Relaxed structures from a DFT study of Si on S's site in PbS (Fm-3m)

They can include metastable forms and reference structures, such as a clean host or a free molecule. Learned potentials proposed many of the starting structures, and made any amorphous part.

A periodic cell (Pb64S63Si, charge +2), relaxed in r2SCAN+rVV10:
128
Lattice="-11.8838 0 11.8838 0 11.8838 11.8838 -11.8838 11.8838 0" pbc="T T T"
Pb -11.875 11.889 0.021
Pb -5.911 2.966 2.976
S -2.795 2.972 2.979
S -6.069 5.824 2.979
Pb -3.048 5.943 2.982
Pb -8.915 5.969 2.982
Pb -5.941 8.838 2.98
Pb -11.912 8.962 2.977
S -8.904 9.084 2.974
Pb -14.803 11.856 2.978
S -11.889 11.872 2.975
Pb -8.886 2.99 5.949
S -5.891 2.95 5.931
S -8.943 5.983 5.931
S -11.882 8.924 5.95
S -14.845 11.881 5.949
Pb -11.876 11.889 5.934
S -8.899 11.95 5.944
S -11.809 14.871 5.948
Pb -5.958 5.93 5.976
S -3.028 5.932 5.951
Pb -11.898 5.959 5.966
Pb -0.057 5.963 5.999
Pb -8.923 8.921 5.959
S -5.949 8.863 5.957
Pb -2.977 8.911 5.968
Pb -5.921 11.834 5.994
Pb -17.805 11.866 5.963
Pb -14.844 14.843 5.957
S -8.882 14.888 8.726
Pb -11.883 2.974 8.93
Pb -14.855 5.946 8.908
S -11.914 5.947 8.918
Pb -17.819 8.912 8.905
S -14.856 8.908 8.916
Pb -11.897 8.931 8.914
S -8.913 8.945 8.915
Pb -5.937 8.914 8.938
S -2.973 8.909 8.922
Pb -0.015 8.934 8.927
Pb -20.79 11.878 8.931
S -17.818 11.855 8.917
Pb -14.832 11.865 8.914
S -11.877 11.89 8.914
Pb -8.911 11.881 8.906
S -5.938 11.858 8.921
Pb -2.95 11.868 8.925
Pb -17.774 14.822 8.948
S -14.817 14.85 8.92
Pb -11.884 14.857 8.907
Pb -14.856 17.831 8.942
S -11.917 17.832 8.919
S -5.978 5.91 9.021
Pb -8.944 5.988 8.953
S -8.872 3.002 9.087
Pb -11.936 5.96 11.847
Pb -17.802 11.827 11.846
S -11.816 2.987 11.895
Pb -8.891 2.977 11.87
S -14.906 5.933 11.879
Pb -5.983 5.897 11.859
S -8.969 6.011 11.862
S -17.832 8.868 11.882
Pb -14.858 8.906 11.872
S -11.889 8.925 11.892
S -5.951 8.892 11.893
Pb -8.921 8.955 11.878
S -14.843 11.878 11.89
Pb -11.869 11.895 11.867
Pb -5.926 11.869 11.878
S -2.961 11.882 11.887
S -20.782 11.955 11.888
S -8.901 11.963 11.875
S -17.762 14.802 11.86
Pb -14.804 14.845 11.879
S -5.895 14.837 11.903
S -11.808 14.868 11.882
Pb -8.886 14.874 11.902
S -14.878 17.815 11.888
Pb -11.901 17.842 11.878
Pb -5.958 17.811 11.87
S -8.937 17.872 11.904
Pb -14.862 20.789 11.903
S -11.884 20.808 11.888
Pb -8.921 20.803 11.881
Pb -11.894 3.037 14.857
S -12.144 5.912 14.858
Pb -9.351 6.245 14.875
S -14.842 8.923 14.861
Pb -11.942 8.991 14.862
Pb -5.979 8.954 14.863
S -8.892 9.183 14.858
S -17.847 11.633 14.862
S -5.942 11.707 14.862
Pb -14.771 11.827 14.863
Pb -20.729 11.87 14.861
S -11.895 11.865 14.86
Pb -8.899 11.939 14.861
Pb -17.522 14.422 14.862
S -14.582 14.868 14.861
Pb -11.827 14.864 14.864
S -8.759 15 14.85
Si -20.127 15.532 14.852
S -18.572 17.082 14.865
Pb -14.818 17.786 14.864
S -12.067 17.822 14.859
S -14.839 20.807 14.861
S -11.888 8.925 17.831
Pb -8.92 8.957 17.848
S -14.844 11.875 17.828
S -8.901 11.957 17.846
Pb -14.809 14.845 17.846
Pb -20.792 14.873 17.838
S -11.799 14.869 17.849
S -14.885 17.815 17.824
S -17.833 20.775 17.829
Pb -14.861 20.788 17.82
Pb -11.871 11.895 17.858
S -17.75 14.797 17.855
Pb -17.867 17.78 17.87
S -20.861 17.891 17.857
S -17.865 17.793 20.707
S -11.877 11.891 20.805
Pb -17.782 14.822 20.774
S -14.821 14.851 20.802
Pb -20.833 17.869 20.781
S -20.798 20.826 20.801
Pb -14.843 14.844 23.763

A periodic cell (Pb64S63Si, charge +1, atomic moments summing to 0.5 μB), relaxed in r2SCAN+rVV10:
128
Lattice="-11.8838 0 11.8838 0 11.8838 11.8838 -11.8838 11.8838 0" pbc="T T T"
Pb -11.879 11.892 0.019
S -2.809 2.961 2.976
S -6.08 5.818 2.972
Pb -3.062 5.927 2.979
Pb -5.966 8.827 2.978
Pb -11.922 8.952 2.975
S -8.922 9.074 2.973
Pb -14.816 11.854 2.977
S -11.906 11.861 2.974
S -5.916 2.947 5.933
S -8.951 5.969 5.928
S -11.901 8.917 5.946
S -14.857 11.869 5.945
Pb -11.88 11.893 5.933
S -8.911 11.917 5.934
S -11.852 14.864 5.938
Pb -8.9 2.982 5.973
Pb -5.979 5.914 5.984
S -3.032 5.925 5.953
Pb -0.069 5.946 5.993
Pb -8.935 8.922 5.955
S -5.963 8.865 5.958
Pb -2.989 8.902 5.968
Pb -5.942 11.822 5.993
Pb -14.847 14.837 5.955
Pb -8.92 0.01 8.932
Pb -11.875 2.968 8.929
S -11.928 5.94 8.916
Pb -8.951 5.957 8.932
S -14.87 8.902 8.912
Pb -11.904 8.925 8.91
S -8.927 8.937 8.916
Pb -5.958 8.896 8.94
S -2.986 8.902 8.921
Pb -0.021 8.926 8.928
S -17.833 11.849 8.913
S -5.95 11.85 8.92
Pb -14.846 11.868 8.91
S -11.892 11.88 8.911
Pb -8.922 11.893 8.904
Pb -2.962 11.868 8.925
Pb -17.813 14.822 8.931
S -14.831 14.843 8.918
Pb -5.931 14.823 8.903
Pb -11.877 14.851 8.902
S -8.891 14.88 8.872
Pb -14.879 17.816 8.941
S -11.929 17.824 8.919
Pb -8.953 17.842 8.907
S -8.888 2.995 8.956
S -5.986 5.908 8.994
Pb -11.953 5.945 11.845
S -8.973 5.985 11.85
Pb -17.827 11.822 11.845
S -11.854 2.98 11.901
S -14.911 5.925 11.876
S -17.846 8.867 11.877
Pb -14.873 8.9 11.869
S -11.904 8.915 11.889
Pb -8.932 8.95 11.873
S -5.966 8.891 11.896
S -20.795 11.916 11.894
S -14.858 11.867 11.887
Pb -11.883 11.887 11.863
S -8.916 11.92 11.87
Pb -5.941 11.861 11.878
S -2.973 11.869 11.887
S -17.786 14.804 11.854
Pb -14.82 14.841 11.875
S -5.916 14.831 11.9
Pb -2.965 14.837 11.88
Pb -20.76 14.895 11.924
S -11.848 14.857 11.875
Pb -8.902 14.866 11.861
Pb -17.9 17.755 11.894
S -14.886 17.806 11.891
Pb -11.914 17.832 11.877
Pb -5.979 17.797 11.856
S -8.947 17.852 11.897
Pb -14.876 20.781 11.902
S -11.902 20.801 11.889
Pb -8.935 20.806 11.88
Pb -11.888 3.039 14.857
S -12.159 5.902 14.859
Pb -9.346 6.199 14.865
S -14.856 8.915 14.859
Pb -5.998 8.94 14.861
Pb -11.95 8.973 14.861
S -8.906 9.169 14.857
S -17.864 11.621 14.858
S -5.958 11.694 14.859
Pb -14.792 11.827 14.86
Pb -20.732 11.88 14.859
S -11.912 11.853 14.858
Pb -8.91 11.938 14.859
Pb -17.574 14.43 14.864
Pb -5.951 14.845 14.858
S -14.6 14.861 14.858
Pb -11.835 14.858 14.859
S -8.779 14.985 14.857
Si -20.189 15.472 14.855
S -18.575 17.086 14.856
Pb -14.836 17.774 14.861
S -12.086 17.813 14.858
Pb -8.926 17.817 14.862
S -14.852 20.801 14.859
S -11.903 8.915 17.83
Pb -8.931 8.951 17.846
S -14.859 11.867 17.827
S -8.916 11.921 17.843
Pb -14.818 14.84 17.845
Pb -20.762 14.896 17.792
S -11.847 14.858 17.847
Pb -17.897 17.759 17.828
S -14.89 17.806 17.82
Pb -11.912 17.832 17.843
S -17.849 20.776 17.824
Pb -14.876 20.782 17.818
Pb -17.822 23.744 17.842
Pb -11.883 11.888 17.858
S -17.785 14.802 17.862
S -20.861 17.87 17.86
S -17.871 17.792 20.72
S -11.892 11.882 20.805
S -14.831 14.844 20.799
Pb -14.879 17.816 20.784
S -20.811 20.821 20.799
Pb -17.841 20.779 20.782

A periodic cell (Pb27S26Si), relaxed in r2SCAN+rVV10:
54
Lattice="8.9129 0 -8.9129 0 8.9129 -8.9129 8.9129 8.9129 0" pbc="T T T"
Pb 8.943 8.941 -17.812
Pb 14.755 14.745 -17.767
Pb 11.924 11.967 -17.702
Pb 8.938 6.039 -14.856
Pb 11.956 9.075 -14.856
Pb 8.965 11.89 -14.858
Si 12.391 12.464 -14.875
S 14.108 14.075 -14.88
S 8.904 8.901 -14.845
Pb 14.894 17.766 -14.845
Pb 11.975 12.004 -12.036
Pb 11.864 5.988 -11.851
S 5.969 8.88 -11.898
Pb 8.967 8.945 -11.879
S 11.919 8.97 -11.899
Pb 5.949 11.837 -11.85
S 14.94 11.836 -11.88
S 8.964 11.914 -11.876
Pb 14.797 14.786 -11.935
S 11.896 14.952 -11.862
S 8.935 5.97 -11.84
Pb 8.872 14.855 -11.815
S 5.944 5.9 -9.019
Pb 8.859 5.941 -8.962
Pb 5.943 8.851 -8.978
Pb 14.85 11.826 -8.975
Pb 8.991 11.899 -8.954
Pb 11.842 14.887 -8.951
S 8.913 2.98 -8.885
S 11.885 6.019 -8.949
S 2.978 8.942 -8.899
S 8.902 8.909 -8.89
S 14.853 8.871 -8.924
Pb 11.906 9.024 -8.936
S 5.989 11.833 -8.941
S 8.907 14.862 -8.897
S 11.909 11.931 -8.848
S 6.199 2.64 -5.955
Pb 11.433 6.162 -5.964
S 5.86 8.547 -5.961
Pb 3.024 3.096 -5.927
Pb 5.831 5.802 -5.939
S 8.582 5.84 -5.901
S 2.699 6.254 -5.932
Pb 9.032 8.98 -5.933
S 11.934 9.251 -5.942
Pb 6.142 11.454 -5.942
S 9.139 11.879 -5.932
S 3.04 3.036 -3.017
S 8.934 8.936 -2.975
Pb 3 0.109 -2.943
Pb 0.09 2.995 -2.946
S 5.955 5.902 -2.942
Pb 5.95 8.845 -2.904

A periodic cell (Pb27S26Si, charge +1, atomic moments summing to 0.5 μB), relaxed in r2SCAN+rVV10:
54
Lattice="8.9129 0 -8.9129 0 8.9129 -8.9129 8.9129 8.9129 0" pbc="T T T"
Pb 8.926 5.996 -14.859
S 8.896 8.941 -14.864
Si 11.89 11.887 -14.847
S 14.891 14.833 -14.837
Pb 11.872 14.851 -14.845
Pb 14.841 17.772 -14.849
Pb 8.902 2.971 -11.869
S 8.932 5.937 -11.887
Pb 5.949 5.952 -11.877
Pb 11.901 5.994 -11.896
S 5.958 8.934 -11.864
Pb 8.917 8.889 -11.901
S 11.903 8.959 -11.861
S 8.968 11.892 -11.926
Pb 11.887 11.885 -11.857
S 11.903 14.827 -11.855
Pb 11.89 17.776 -11.909
Pb 5.985 11.883 -11.849
S 14.898 11.886 -11.842
Pb 5.962 2.966 -8.919
S 8.881 2.97 -8.949
S 5.939 5.924 -8.893
S 11.877 5.899 -8.92
Pb 2.968 5.99 -8.888
Pb 8.907 5.953 -8.922
Pb 14.85 5.965 -8.893
S 2.962 8.947 -8.927
Pb 5.936 8.879 -8.922
S 8.908 8.931 -8.918
Pb 11.872 8.861 -8.901
S 14.849 8.926 -8.895
S 5.897 11.881 -8.862
Pb 8.879 11.884 -8.939
S 11.848 11.88 -8.948
S 8.911 14.832 -8.916
Pb 8.937 8.869 -5.956
S 8.887 11.877 -5.977
Pb 2.979 2.969 -5.936
S 5.978 2.986 -5.901
Pb 8.898 2.994 -5.928
S 2.992 5.833 -5.928
S 8.913 5.893 -5.948
Pb 5.922 5.98 -5.923
Pb 2.985 8.917 -5.949
S 5.962 8.967 -5.928
S 11.881 9.025 -5.941
Pb 5.967 11.857 -5.943
S 5.959 5.925 -2.95
Pb 8.923 5.972 -2.963
Pb 5.949 8.903 -2.956
S 8.934 8.937 -2.976
S 3.018 2.979 -2.936
Pb 2.977 2.969 -0.014
Pb 8.901 8.9 -0.006

A periodic cell (Pb27S26Si, charge +2), relaxed in HSE06:
54
Lattice="8.9129 0 -8.9129 0 8.9129 -8.9129 8.9129 8.9129 0" pbc="T T T"
Pb 8.927 8.926 -17.823
Pb 8.988 6.03 -14.851
S 8.906 8.914 -14.877
Si 12.469 12.602 -14.882
S 14.095 14.035 -14.856
Pb 5.977 8.891 -14.836
Pb 11.938 8.992 -14.849
Pb 8.923 2.978 -11.859
S 8.908 5.954 -11.887
Pb 2.986 8.941 -11.853
S 5.956 8.874 -11.87
Pb 8.934 8.906 -11.883
S 11.904 9.039 -11.887
S 8.992 11.898 -11.889
S 11.851 14.96 -11.874
Pb 11.853 6.042 -11.803
Pb 6.017 11.812 -11.808
S 14.927 11.808 -11.845
Pb 11.872 11.922 -11.846
Pb 14.817 14.787 -11.811
Pb 8.888 14.872 -11.812
S 11.943 11.999 -9.099
S 8.977 2.967 -8.962
S 5.908 5.862 -8.99
Pb 8.901 5.941 -8.959
Pb 5.982 8.854 -8.959
Pb 14.911 11.8 -8.958
Pb 8.913 11.881 -8.955
S 8.905 14.848 -8.951
Pb 11.831 14.932 -8.966
S 11.855 6.04 -8.922
S 8.907 8.908 -8.92
Pb 11.906 8.941 -8.933
S 14.846 8.857 -8.915
S 2.966 9.031 -8.948
S 5.98 11.8 -8.92
Pb 8.875 2.948 -5.961
Pb 5.897 5.865 -5.95
S 8.633 5.873 -5.952
S 11.921 9.278 -5.968
S 9.154 11.883 -5.996
S 6.158 2.68 -5.924
Pb 2.978 3.042 -5.909
S 2.758 6.241 -5.939
Pb 11.433 6.253 -5.901
S 5.888 8.585 -5.935
Pb 8.995 8.946 -5.948
Pb 6.196 11.446 -5.872
S 8.931 8.936 -3.015
S 5.908 5.862 -2.868
Pb 5.967 8.847 -2.89
S 3.042 3.08 -2.846
Pb 3.023 2.978 -0.069
Pb 5.901 5.876 -0.043

A periodic cell (Pb27S26Si, charge +1, net moment 1 μB), relaxed in HSE06:
54
Lattice="8.9129 0 -8.9129 0 8.9129 -8.9129 8.9129 8.9129 0" pbc="T T T"
Pb 8.943 8.937 -17.814
Pb 11.938 11.93 -17.804
Pb 8.985 6.029 -14.852
S 8.897 8.9 -14.871
Si 12.43 12.533 -14.871
S 14.1 14.046 -14.878
Pb 5.987 8.889 -14.832
Pb 11.962 9.017 -14.848
S 8.918 5.962 -11.871
S 5.954 8.877 -11.886
Pb 8.958 8.923 -11.87
S 11.907 9.011 -11.899
S 14.919 11.82 -11.862
S 8.981 11.907 -11.889
Pb 11.926 11.959 -11.913
Pb 14.803 14.782 -11.864
S 11.868 14.945 -11.869
Pb 11.857 6.013 -11.83
Pb 2.998 8.976 -11.846
Pb 5.984 11.822 -11.824
Pb 8.88 14.864 -11.81
S 5.922 5.879 -9.005
Pb 8.879 5.94 -8.963
Pb 5.968 8.852 -8.96
Pb 14.888 11.813 -8.963
Pb 8.953 11.892 -8.953
S 11.92 11.971 -8.963
Pb 11.834 14.913 -8.95
S 8.945 2.973 -8.931
S 11.868 6.022 -8.947
S 8.901 8.91 -8.914
S 14.84 8.861 -8.926
S 2.964 8.992 -8.935
Pb 11.911 8.98 -8.926
S 5.976 11.815 -8.934
Pb 5.864 14.759 -8.912
S 8.902 14.854 -8.929
S 5.867 8.573 -5.954
S 11.915 9.262 -5.965
S 9.141 11.872 -5.972
S 6.174 2.676 -5.944
Pb 8.907 2.967 -5.948
Pb 2.992 3.064 -5.927
Pb 5.882 5.855 -5.937
S 8.615 5.858 -5.934
S 2.742 6.249 -5.944
Pb 11.442 6.198 -5.917
Pb 9.032 8.973 -5.936
Pb 6.164 11.457 -5.889
S 8.931 8.942 -3.009
Pb 0.049 2.987 -2.943
S 3.04 3.061 -2.936
S 5.93 5.881 -2.91
Pb 5.964 8.845 -2.893

A periodic cell (Pb27S26Si), relaxed in HSE06:
54
Lattice="8.9129 0 -8.9129 0 8.9129 -8.9129 8.9129 8.9129 0" pbc="T T T"
Pb 11.959 11.897 -17.76
S 8.893 8.922 -14.86
Pb 11.889 8.968 -14.854
Si 11.886 11.884 -14.856
Pb 11.878 14.799 -14.861
Pb 14.835 17.801 -14.854
Pb 8.98 11.897 -14.778
S 14.885 14.848 -14.848
S 8.993 11.886 -11.958
Pb 11.812 11.87 -11.955
Pb 8.889 2.971 -11.859
S 8.925 5.943 -11.892
S 5.956 8.922 -11.874
Pb 8.918 8.875 -11.905
S 11.896 8.945 -11.873
Pb 14.85 8.927 -11.891
Pb 14.85 14.843 -11.892
S 11.895 14.853 -11.861
Pb 11.888 17.805 -11.907
S 14.926 11.884 -11.82
S 8.849 2.972 -8.977
Pb 8.919 0.012 -8.911
Pb 5.969 2.971 -8.942
S 5.938 5.94 -8.904
Pb 8.919 5.928 -8.912
S 11.879 5.911 -8.922
Pb 2.968 5.963 -8.897
Pb 14.85 5.979 -8.898
S 2.968 8.917 -8.933
Pb 5.923 8.875 -8.913
S 8.909 8.918 -8.92
Pb 11.87 8.895 -8.896
S 14.851 8.915 -8.904
Pb 8.928 11.88 -8.903
S 11.817 11.872 -8.877
S 8.908 14.846 -8.921
S 5.869 11.884 -8.838
Pb 8.933 8.893 -5.96
Pb 5.877 11.869 -6.023
S 8.945 11.874 -6.007
Pb 2.972 2.97 -5.944
S 5.916 2.984 -5.876
S 2.985 5.847 -5.934
S 8.907 5.908 -5.949
Pb 0.02 5.966 -5.949
Pb 5.92 5.96 -5.931
S 5.957 8.949 -5.934
S 11.88 9.009 -5.949
S 3.045 2.985 -3.007
Pb 5.93 2.974 -2.984
S 5.955 5.937 -2.963
Pb 2.987 5.959 -2.995
Pb 8.932 5.979 -2.977
S 8.925 8.917 -2.978

A periodic cell (Pb27S26Si, charge -1, net moment 1 μB), relaxed in HSE06:
54
Lattice="8.9129 0 -8.9129 0 8.9129 -8.9129 8.9129 8.9129 0" pbc="T T T"
Pb 11.912 11.889 -17.747
S 8.899 8.909 -14.852
Pb 11.884 9.002 -14.869
Si 11.891 11.887 -14.86
Pb 14.753 11.875 -14.912
Pb 11.877 14.767 -14.876
S 14.895 14.867 -14.862
Pb 9.008 11.89 -14.837
Pb 11.84 11.877 -11.999
S 8.916 5.953 -11.876
S 5.955 8.911 -11.885
Pb 8.917 8.9 -11.915
S 11.893 8.916 -11.863
S 8.945 11.892 -11.905
Pb 14.84 14.843 -11.913
S 11.89 14.872 -11.86
S 14.911 11.883 -11.845
S 8.887 2.974 -8.951
Pb 2.966 5.938 -8.903
S 5.962 5.947 -8.923
Pb 8.921 5.931 -8.921
S 11.899 5.942 -8.935
Pb 14.84 5.951 -8.916
S 2.987 8.905 -8.938
Pb 5.923 8.901 -8.923
S 8.925 8.912 -8.912
Pb 11.876 8.917 -8.903
S 14.875 8.91 -8.921
S 5.934 11.885 -8.894
Pb 8.928 11.883 -8.908
S 11.864 11.88 -8.878
Pb 14.852 11.882 -8.932
S 8.922 14.86 -8.914
Pb 0.022 5.938 -5.957
Pb 5.909 5.934 -5.954
Pb 8.938 8.918 -5.961
Pb 14.825 8.915 -5.959
S 8.956 11.882 -5.973
Pb 11.884 11.884 -5.955
S 5.926 2.978 -5.911
S 2.988 5.879 -5.939
S 8.906 5.942 -5.939
S 5.976 8.917 -5.947
S 11.894 8.983 -5.944
S 3.016 2.982 -3.005
Pb 5.914 2.971 -3.008
Pb 2.971 5.934 -3.015
S 5.953 5.946 -2.971
Pb 8.921 5.952 -2.997
Pb 5.927 8.921 -2.997
S 8.918 8.918 -2.963
Pb 11.879 8.918 -3.013
Pb 8.907 11.883 -2.982
Pb 0.006 0.012 -0.006

A periodic cell (Pb27S26Si, charge -2), relaxed in HSE06:
54
Lattice="8.9129 0 -8.9129 0 8.9129 -8.9129 8.9129 8.9129 0" pbc="T T T"
Pb 8.936 8.928 -17.808
Pb 11.894 11.885 -17.693
Pb 11.886 9.039 -14.857
Si 11.887 11.884 -14.855
Pb 14.719 11.88 -14.868
Pb 11.88 14.728 -14.86
S 14.888 14.875 -14.873
S 8.892 8.895 -14.834
Pb 9.05 11.885 -14.847
Pb 11.872 11.883 -12.021
S 8.888 5.959 -11.856
S 5.936 8.897 -11.894
Pb 8.921 8.929 -11.894
S 11.872 8.893 -11.854
Pb 14.834 8.922 -11.908
S 14.87 11.88 -11.872
Pb 8.919 14.838 -11.898
Pb 14.831 14.838 -11.91
S 11.868 14.877 -11.857
S 8.882 11.89 -11.848
S 8.906 2.974 -8.923
Pb 2.977 5.918 -8.891
Pb 8.932 5.933 -8.897
S 5.974 5.953 -8.94
S 11.907 5.964 -8.941
S 2.995 8.893 -8.938
Pb 5.936 8.928 -8.906
S 8.931 8.904 -8.898
Pb 11.892 8.942 -8.886
S 14.888 8.903 -8.938
S 5.982 11.884 -8.948
Pb 8.953 11.887 -8.876
S 11.896 11.885 -8.872
Pb 14.845 11.883 -8.905
Pb 5.932 14.837 -8.91
S 8.93 14.87 -8.899
Pb 5.908 5.911 -5.954
S 5.976 8.891 -5.959
Pb 14.827 8.937 -5.951
Pb 2.973 2.971 -5.944
S 5.907 2.97 -5.949
Pb 0.028 5.915 -5.941
S 2.977 5.894 -5.942
S 8.89 5.965 -5.922
Pb 8.945 8.941 -5.937
S 11.89 8.961 -5.939
S 8.957 11.887 -5.933
S 2.97 2.972 -3.011
Pb 5.902 2.967 -3.014
Pb 2.962 5.912 -3.007
S 5.932 5.952 -2.984
Pb 11.877 8.936 -3.002
Pb 8.922 11.883 -2.984
S 8.892 8.909 -2.941

A periodic cell (Pb27S26Si, charge +2, net moment 2 μB), relaxed in HSE06:
54
Lattice="8.9129 0 -8.9129 0 8.9129 -8.9129 8.9129 8.9129 0" pbc="T T T"
Pb 8.968 5.997 -14.851
S 8.889 8.914 -14.868
Si 12.657 12.656 -14.898
S 14.255 14.179 -14.882
Pb 5.988 8.898 -14.839
S 8.918 5.954 -11.887
S 5.953 8.877 -11.895
Pb 8.931 8.91 -11.858
S 11.903 8.987 -11.911
S 14.923 11.818 -11.887
S 8.969 11.898 -11.905
Pb 11.943 11.947 -11.889
S 11.861 14.944 -11.902
Pb 8.967 2.98 -11.806
Pb 11.863 6.01 -11.822
Pb 2.984 8.96 -11.807
Pb 5.993 11.834 -11.795
Pb 14.82 14.806 -11.843
Pb 8.889 14.864 -11.807
S 5.896 5.889 -8.974
Pb 8.866 5.949 -8.969
Pb 5.95 8.863 -8.959
Pb 11.892 8.972 -8.975
Pb 14.884 11.823 -8.962
Pb 8.944 11.887 -8.987
S 11.883 11.955 -8.959
Pb 11.838 14.909 -8.968
S 8.905 2.969 -8.924
Pb 11.937 3.035 -8.914
S 11.842 6.022 -8.926
S 8.882 8.909 -8.915
S 14.821 8.87 -8.911
S 2.943 8.973 -8.914
S 5.941 11.829 -8.919
Pb 5.895 14.779 -8.935
S 8.882 14.848 -8.922
S 6.119 2.729 -5.956
S 11.857 9.097 -5.961
S 9.074 11.886 -5.97
Pb 8.857 2.921 -5.939
Pb 2.969 2.988 -5.908
Pb 5.93 5.891 -5.93
S 8.703 5.939 -5.941
S 2.768 6.166 -5.949
Pb 11.501 6.31 -5.938
S 5.886 8.636 -5.946
Pb 2.989 8.902 -5.932
Pb 8.919 8.913 -5.938
Pb 6.294 11.46 -5.843
S 3.032 3.048 -2.971
S 8.928 8.93 -2.999
S 5.929 5.884 -2.936
Pb 5.964 8.837 -2.881
Pb 0.009 0.009 -0.006

A periodic cell (Pb27S26Si, charge +2), relaxed in HSE06:
54
Lattice="8.9129 0 -8.9129 0 8.9129 -8.9129 8.9129 8.9129 0" pbc="T T T"
S 8.89 8.919 -14.887
Si 12.52 12.635 -14.889
S 14.145 14.069 -14.868
Pb 8.981 6.026 -14.848
Pb 5.996 8.888 -14.822
Pb 11.936 8.99 -14.843
S 8.902 5.951 -11.891
S 5.948 8.868 -11.886
Pb 8.935 8.901 -11.868
S 11.894 9.026 -11.896
S 14.903 11.804 -11.853
S 8.981 11.893 -11.906
S 11.849 14.942 -11.876
Pb 8.925 2.975 -11.84
Pb 11.846 6.039 -11.805
Pb 2.989 8.934 -11.838
Pb 6.026 11.814 -11.807
Pb 11.873 11.911 -11.842
Pb 14.818 14.798 -11.813
Pb 8.89 14.873 -11.817
S 11.924 11.981 -9.104
S 8.961 2.961 -8.966
S 5.908 5.87 -8.998
Pb 8.898 5.942 -8.954
S 2.949 9.022 -8.952
Pb 8.919 11.883 -8.954
Pb 11.836 14.933 -8.954
S 11.856 6.016 -8.931
Pb 0.022 8.92 -8.905
Pb 5.985 8.85 -8.945
S 8.891 8.904 -8.928
Pb 11.914 8.937 -8.929
S 14.831 8.864 -8.923
S 5.952 11.81 -8.941
Pb 14.917 11.805 -8.941
S 8.896 14.844 -8.947
Pb 8.883 2.937 -5.951
S 8.643 5.889 -5.955
S 5.861 8.586 -5.95
S 11.906 9.287 -5.974
S 9.173 11.908 -6.008
S 6.169 2.678 -5.949
Pb 2.995 3.056 -5.886
Pb 5.895 5.86 -5.933
S 2.747 6.249 -5.944
Pb 11.447 6.261 -5.903
Pb 9.01 8.958 -5.937
Pb 6.213 11.445 -5.835
S 8.921 8.932 -3.021
S 5.906 5.861 -2.879
Pb 5.973 8.844 -2.883
S 3.026 3.067 -2.843
Pb 3.029 2.972 -0.071
Pb 5.903 5.874 -0.041

A periodic cell (Pb27S26Si, charge +2), relaxed in DD-RSH-CAM:
54
Lattice="8.9129 0 -8.9129 0 8.9129 -8.9129 8.9129 8.9129 0" pbc="T T T"
Pb 8.977 6.028 -14.851
S 8.907 8.917 -14.877
Pb 11.936 9.004 -14.852
Si 12.453 12.593 -14.882
S 14.091 14.03 -14.857
Pb 5.978 8.874 -14.834
Pb 8.926 2.98 -11.865
S 8.911 5.953 -11.888
Pb 2.988 8.945 -11.854
S 5.957 8.875 -11.872
Pb 8.936 8.906 -11.882
S 11.906 9.044 -11.891
S 8.996 11.899 -11.893
Pb 11.877 11.928 -11.864
S 11.856 14.956 -11.875
Pb 11.857 6.043 -11.808
Pb 6.016 11.814 -11.812
S 14.921 11.81 -11.842
Pb 14.819 14.787 -11.826
Pb 8.889 14.872 -11.814
S 11.945 12.001 -9.096
S 8.98 2.967 -8.963
S 5.91 5.862 -8.992
Pb 8.899 5.941 -8.957
Pb 5.979 8.851 -8.957
Pb 14.91 11.802 -8.95
Pb 8.915 11.881 -8.958
Pb 11.835 14.934 -8.958
S 11.858 6.035 -8.919
S 8.906 8.907 -8.919
Pb 11.905 8.945 -8.934
S 14.844 8.858 -8.91
S 2.964 9.033 -8.945
S 5.973 11.8 -8.916
S 8.905 14.846 -8.948
Pb 8.884 2.947 -5.964
Pb 5.884 5.85 -5.95
S 11.929 9.282 -5.97
S 9.158 11.887 -6.001
S 6.159 2.673 -5.922
Pb 2.99 3.056 -5.911
S 8.626 5.87 -5.95
S 2.75 6.243 -5.934
Pb 11.431 6.265 -5.901
S 5.884 8.579 -5.934
Pb 8.993 8.941 -5.949
Pb 6.203 11.443 -5.869
S 8.932 8.937 -3.017
S 3.039 3.081 -2.851
S 5.91 5.859 -2.869
Pb 5.967 8.844 -2.89
Pb 3.025 2.983 -0.051
Pb 0.013 0.012 0
Pb 5.901 5.875 -0.027

A periodic cell (Pb27S26Si, charge +1, net moment 1 μB), relaxed in DD-RSH-CAM:
54
Lattice="8.9129 0 -8.9129 0 8.9129 -8.9129 8.9129 8.9129 0" pbc="T T T"
Pb 8.941 8.934 -17.816
Pb 11.936 11.93 -17.796
Pb 8.97 6.027 -14.851
S 8.899 8.904 -14.87
Pb 11.96 9.035 -14.85
Pb 8.921 11.878 -14.863
Si 12.424 12.531 -14.872
S 14.1 14.045 -14.877
Pb 5.986 8.869 -14.832
S 8.921 5.961 -11.871
S 5.956 8.877 -11.888
Pb 8.958 8.923 -11.869
S 11.908 9.012 -11.901
S 14.918 11.82 -11.861
S 8.982 11.907 -11.891
Pb 11.926 11.962 -11.921
Pb 14.807 14.785 -11.878
S 11.872 14.946 -11.87
Pb 11.861 6.015 -11.834
Pb 5.985 11.823 -11.827
Pb 8.882 14.865 -11.811
S 5.923 5.879 -9.007
Pb 8.879 5.94 -8.96
Pb 5.966 8.85 -8.958
Pb 14.886 11.814 -8.958
Pb 8.95 11.891 -8.954
S 11.919 11.97 -8.96
S 8.944 2.972 -8.931
S 11.868 6.022 -8.945
S 8.9 8.909 -8.912
S 14.84 8.861 -8.921
S 2.964 8.992 -8.933
Pb 11.911 8.981 -8.926
S 5.973 11.814 -8.931
Pb 5.866 14.76 -8.899
S 8.901 14.853 -8.926
Pb 11.838 14.915 -8.945
S 5.867 8.569 -5.953
S 11.923 9.265 -5.965
S 9.142 11.877 -5.974
S 6.176 2.668 -5.943
Pb 3.003 3.077 -5.927
Pb 5.868 5.838 -5.939
S 8.609 5.859 -5.932
Pb 11.439 6.211 -5.919
S 2.735 6.251 -5.941
Pb 9.026 8.966 -5.936
Pb 6.172 11.454 -5.889
S 8.931 8.942 -3.01
Pb 3 0.064 -2.936
Pb 0.049 2.988 -2.946
S 3.039 3.062 -2.939
S 5.932 5.879 -2.91
Pb 5.964 8.843 -2.895
